According to OFR2, MnNi7 (Fm-3m, #225) (external pressure of 8 GPa) has a mean density of states in a window of roughly ±0.2 eV centred on EF of 1.031 states/eV per atom, a spin polarisation of the electronic states near the Fermi level of -58.42 % and a highest spin magnetic moment among all atomic sites of 3.285 μB.
At the r2SCAN level, RbVS2O8 (C2/m, #12) shows an average distance from the Rb site to its 10 nearest neighbors of 3.061 Å.
According to PET-OMAD-S+D3(BJ) (machine-learned potential), In3AlO6 (R3, #146) (external pressure of 9 GPa) has an atomic volume of 10.9 Å³/atom.
At the PET-OMAD-S (machine-learned potential) level, ScGe2 (Cmcm, #63) (biaxially strained by -2.4% in the (001) plane) shows a strain energy per atom of 9.505 meV/atom and a direction-averaged in-plane stress σip (positive for tension) of -3.780 GPa.
Experiment gives unstrained Ti3Cu (P4/mmm) a volume of 15.53 Å³/atom (diffraction). At the PBEsol level, Ti3Cu (Pm-3m) (-0.5% biaxial strain in the (110) plane) shows an atomic volume of 15.0 Å³/atom.
At the LDA level, Bi2O2Te (I4/mmm, #139) shows a mean density of states in a window of roughly ±0.2 eV centred on EF of 0.056 states/eV per atom.
At the PBEsol level, Ti3GaVSe8 (R3m, #160) shows an atomic volume of 20.7 Å³/atom.
According to PBEsol, SnPbSeTe (Pmmm, #47) (external pressure of 2 GPa) has an atomic volume of 28.9 Å³/atom.
At the HSE06 level, MgSnBi2 (P4/mmm, #123) (remark: doubtful: it includes the strain energy of another functional's geometry) shows an E_f of 0.03 eV per atom.
At the PBEsol+DMFT level, BaMg2LaFe (P4/mmm, #123) shows a largest lasting magnetic moment of any d shell in the paramagnetic regime of 0.565 μB, a max. instantaneous d moment of 1.776 μB and a QP mass enhancement of 1.337.
At the PET-OMat-S (machine-learned potential) level, Li2SiWO6 (R3) shows a bulk modulus of 92 GPa.
At the PBEsol level, FeTaNbO6 (Cm, #8) (++− spin pattern) shows a highest spin magnetic moment among all atomic sites of 3.532 μB and an energy relative to the FM-initialized state of 9.428 meV per Fe atom.
When unstrained ScAs (Fm-3m) is measured, the band gap is 0 eV (metallic, no gap). At the OFR2 level, ScAs (P63/mmc, #194) (at the lattice parameters of ScSb) shows a theoretical band-gap energy of 0.00 eV.
At the HSE06 level, Y2CoWO6 (R-3, #148) (spin polarisation off) shows a mean density of states in a window of roughly ±0.2 eV centred on EF of 0.304 states/eV per atom.
According to rMS-RPBEl, SrMoS3 (Pm-3m, #221) has an E_f of -0.85 eV per atom.
At the MACE-MPA-0 (machine-learned potential) level, Ag2TiGaO4 (C2/m) shows a polycrystalline shear modulus in the Voigt-Reuss-Hill approximation of 47.56 GPa, a Hill-averaged Young's modulus of 126.7 GPa, a second-order elastic constant C11 of 199.3 GPa, a second-order elastic constant C12 of 78.09 GPa, a second-order elastic constant C13 of 76.46 GPa and a second-order elastic constant C33 of 287.0 GPa.
According to OFR2, YAuOS (Cmme, #67) (biaxially strained by +2% in the (001) plane) has a theoretical band-gap energy of 0.60 eV.
According to LDA, WOBr2I2 (P1, #1) (remark: doubtful: it includes the strain energy of another functional's geometry) has an E − E(C2/m ordering) of 7.309 meV/atom.
According to GW (G0W0@HSE06), ScGaN2 (R-3m, #166) (at the lattice parameters of InGaN2) has a theoretical direct band gap of 3.814 eV.
According to PBEsol, Ga8Si3GeO4 (C2, #5) has an atomic volume of 16.6 Å³/atom.
According to MACE-MPA-0 (machine-learned potential), CaTiPb2O6 (P4mm, #99) has an E_f of -2.13 eV per atom.
At the OFR2 level, VNi3 (P63/mmc, #194) (at the lattice parameters of VCu3) shows a mean density of states in a window of roughly ±0.2 eV centred on EF of 1.063 states/eV per atom and a highest spin magnetic moment among all atomic sites of 0.744 μB.
At the r2SCAN level, Mo3W3Si2 (R32, #155) (biaxially strained by +2% in the (0001) plane) shows an atomic volume of 15.0 Å³/atom.
At the r2SCAN level, La2N (P63mc, #186) shows a mean density of states in a window of roughly ±0.2 eV centred on EF of 0.926 states/eV per atom.